dimorphite (As4S3) was studied in SCAN, where its direction-averaged hole mass mh (harmonic mean) equals 1.815 m_0.
Within r²SCAN, ZrW3CrN5 (R3m) (in the ZrNb3CrN5 lattice) (remark: doubtful) is found to have a DOS near EF (about ±0.2 eV) of 0.327 states/eV per atom.
GaBPAs (R3m) (ε_biax = +1.2% in the (0001) plane) was studied in GGA-PBEsol (remark: without LO-TO splitting), where its ω_max(Γ) equals 711 cm⁻¹.
ZrFeGa (P-62m) was studied in r²SCAN, where its calculated VBM–CBM gap equals 0.00 eV.
Within WC, NiBi2O6 (P42/mnm) (spins alternating (001) planes) is found to have a DOS near EF (about ±0.4 eV) of 0.427 states/eV per atom and a maximum spin magnetic moment on a single atom of 1.423 μB.
In6TeSe2S3 (P3m1) (-3% strain applied along the [11-20] axis) was studied in PBEsol+D3(BJ), where its calculated VBM–CBM gap equals 0.00 eV.
Within r2SCANh, X2-Y2SiO5 (ε_biax = -1% in the (001) plane) is found to have a calculated VBM–CBM gap of 6.34 eV. When unstrained Y2SiO5 (C2/c) is measured, the optical gap is 6.69 eV (8 K).
Within DFT-LDA, Sc5Ag4Al (P4/mmm) (ε_biax = -0.75% in the (100) plane) is found to have a DOS near EF (about ±0.2 eV) of 0.788 states/eV per atom, a strain energy Es of 0.570 meV atom⁻¹ and an avg. in-plane stress (+ = tension) of -0.652 GPa.
Within MS-PBEl, SrAu3Al2 (P6/mmm) (remark: doubtful) is found to have a DOS near EF (about ±0.2 eV) of 0.346 states/eV per atom.
Sr2RuZnO6 (C2/m) was studied in r²SCAN, where its net spin moment equals 0.20 μB per atom.
Within TM, AgGaO2 (Pna21) (+1% biaxial strain in the (100) plane, other dimensions held) is found to have a calculated VBM–CBM gap of 0.28 eV. Measurements on unstrained AgGaO2 (β, Pna21) find a band gap of 2.1 eV.
InCrO2 (C2/m) was studied in GGA-PBEsol, where its DOS near EF (about ±0.4 eV) equals 0.286 states/eV per atom and its maximum spin magnetic moment on a single atom equals 2.653 μB.